Simulation summary

Task: estimate the HSE12s result for W2ZnLa2Pb2O12 [R-3, #148].
Answer: calculated minimum direct band gap 4.048 eV

Task: estimate the r²SCAN50 result for C18H14O2Se2 [P-1] (-1.5% biaxial strain in the (001) plane).
Answer: calculated minimum direct band gap 3.978 eV

Task: estimate the HSE06+D3(BJ) result for WSBr4 [P-1] (on the lattice of WSCl4).
Answer: calculated minimum direct band gap 2.077 eV, hole effective mass (harmonic mean over directions) 1.138 m_0 and median of the energy distribution of optical transitions 4.503 eV

Task: estimate the GW (G0W0 from r²SCAN) result for PtPbO3 [Cmcm, #63] (in the BaPtO3 lattice).
Answer: calculated minimum direct band gap 1.369 eV

Task: estimate the HSE06+D3(BJ) result for C7H10O5 [P21].
Answer: calculated minimum direct band gap 6.472 eV

Task: estimate the GW (G0W0 from r²SCAN) result for SnPb5S3Te3 [P3m1, #156].
Answer: calculated minimum direct band gap 0.832 eV and median of the energy distribution of optical transitions 2.686 eV

Task: estimate the r²SCAN+D3(BJ) result for Al2GaSe3 [C2/m].
Answer: calculated minimum direct band gap 2.110 eV

Task: estimate the RS-DDH result for C4H3N3 [Pc, #7] (external pressure of 3 GPa).
Answer: calculated minimum direct band gap 6.775 eV

Q: What does HSE06 give for CdCaOS [P6_3mc, #186] (uniaxial [0001] strain of +1.5%)?
A: The calculated minimum direct band gap is 2.742 eV.

Q: What does HSE06+D3 give for Xe [Im-3m, #229]?
A: The calculated minimum direct band gap is 7.379 eV and the total energy with respect to the face-centered cubic phase is 4.55 meV/atom.
In the lab, Xe (Fm-3m) shows a band gap of 9.3 eV (exciton series limit in absorption and reflection).

Task: estimate the evGW0@PBEsol result for GaIn3Se4 [R3m, #160].
Answer: calculated minimum direct band gap 1.152 eV

Task: estimate the RS-DDH result for TaAuBr6 [R-3, #148] (external pressure of 2 GPa).
Answer: calculated minimum direct band gap 1.558 eV

Q: What does r2SCAN give for HfPb2Se4 [I4/mmm, #139]?
A: The calculated minimum direct band gap is 0.703 eV.

Q: What does HSE06 give for BiBaSe2F [P4/nmm, #129] (uniaxial [110] strain of +1.5%)?
A: The calculated minimum direct band gap is 1.102 eV, the ΔE vs. the undeformed cell is 1.505 meV/atom and the uniaxial stress σ (positive in tension) is 1.242 GPa.

Q: What does SOGGA give for RbKCuAs [P21/m]?
A: The calculated minimum direct band gap is 0.973 eV.

Q: What does HSE06 give for InZn2PN4 [I-4, #82]?
A: The calculated minimum direct band gap is 3.294 eV.

Q: What does r²SCAN+D3(BJ) give for CaLiCl3 [Cmc2_1, #36] (under +1.12% shear between [001] and [010])?
A: The calculated minimum direct band gap is 6.119 eV.

Q: What does AM05 give for PbTlIBr2 [Cmc2_1, #36] (in the CsPbIBr2 lattice)?
A: The calculated minimum direct band gap is 2.600 eV.

Q: What does HSE06 give for Cd3Mg2Se4Te [Imm2]?
A: The calculated minimum direct band gap is 1.684 eV and the hole effective mass (harmonic mean over directions) is 0.494 m_0.

Task: estimate the HSE06 result for Zn2Mg2Se3Te [P3m1, #156] (in the Cd2Zn2Se3Te lattice).
Answer: calculated minimum direct band gap 1.609 eV

Q: What does HSE06 give for Zn3Sr3SeTeS4 [C2, #5]?
A: The calculated minimum direct band gap is 2.108 eV.

Task: estimate the r²SCAN+D3(BJ) result for CO2 [P4_2/mnm, #136].
Answer: calculated minimum direct band gap 7.740 eV

Task: estimate the DD-RSH-CAM result for ZnHg2MgTe4 [P-4m2, #115] (+1% [001] uniaxial strain, lateral dimensions fixed).
Answer: calculated minimum direct band gap 1.262 eV

Q: What does PBEsol+D3(BJ) give for C12H9NOS2 [P2_1/c, #14]?
A: The calculated minimum direct band gap is 2.636 eV.